| Crystal | Space group | Case | Method | Result | experimental value |
|---|---|---|---|---|---|
| h-BN | - | at 3 GPa | rev-vdW-DF2 | c33 67.31 GPa; c44 6.74 GPa; Voigt-Reuss-Hill Poisson ratio ν_VRH 0.239 | BN (hexagonal layered, P63/mmc) at ambient pressure: C44 = 7.7 GPa (inelastic x-ray scattering); BN (hexagonal, P63/mmc) at ambient pressure: C33 = 32.4 GPa, Poisson's ratio = 0.1 (ceramic, hot isostatically pressed, porosity up to 2%) |
| PtCo3Si4 | R3, rhombohedral | - | PBE | c33 351.8 GPa; c44 78.31 GPa | - |